Computed values

Q: What does r2SCAN give for a (001) slab of Ca3Mg7Pt4 (space group C2/m, No. 12)?
A: The workfunction is 3.40 eV.

Q: What does HSE06 give for Ca6GeO8 (space group Fm-3m, No. 225)?
A: The net magnetization is 0.00 μ_B/atom.

Task: estimate the r2SCAN with the RPA's correction result for a neutral vacant oxygen site in perovskite calcium titanate (space group Pnma, No. 62).
Answer: RPA-corrected vacancy formation energy of the most electronegative element 5.83 eV

Q: What does r2SCAN give for AlBa4Si3 (space group Pmm2, No. 25)?
A: The average volume per atom is 33.2 Å³ per atom.

Q: What does r2SCAN+rVV10 give for AgBi2Te4 (space group R-3m, No. 166)?
A: The mass density is 7.89 g cm⁻³, the energy relative to competing phases is 39 meV/atom, the energy of cohesion is 2.78 eV/atom and the total DOS at the Fermi energy is 0.71 per eV per atom.

Q: What does r2SCAN+rVV10 give for S3V (space group P21/m, No. 11)?
A: The calculated E_g (direct) is 0.77 eV.

Task: estimate the r2SCAN result for a neutral vacant oxygen site in lithium scandate (space group I41/amd, No. 141).
Answer: change in net magnetic moment per vacancy 0.00 μB

Q: What does HSE06 give for calcite-type magnesium carbonate?
A: The average volume per atom is 9.3 Å³ per atom.
Experimentally, it has a volume of 9.32 Å³/atom (diffraction).

Q: What does r2SCAN give for interstitial B in Y5Zr3N8 (space group R-3m) (remark: with one N atom pushed out of its site)?
A: The single-atom boron binding energy in the host is -3.45 eV and the ΔV_rel(B_i) is 16.7 Å3.

Q: What does r2SCAN give for orthorhombic silver indium sulfide?
A: The mass density is 4.83 g cm⁻³, the energy relative to competing phases is -31 meV/atom and the energy of cohesion is 3.36 eV/atom.
Experimentally, AgInS2 (chalcopyrite, I-42d) has a density of 5 g/cm³ (low-temperature form).

Q: What does the study of a defect (r2SCAN, against HSE06's band edges) give for a sulfur interstitial defect in Al4BaO7 (space group Pnma, No. 62)?
A: The energy of formation of the defect with the Fermi energy at the gap centre, in the growth limit that favours it is 3.18 eV and the ΔE_f of the interstitial (E_F at mid-gap, μ of the pure element) is 2.56 eV.

Task: estimate the the study of doping limits (r2SCAN, against HSE06's band edges) result for Al17N3O21 (space group P1, No. 1).
Answer: n-type doping limit (E_CBM − E_F) 1.50 eV and E_pin(p-type) − E_VBM 3.19 eV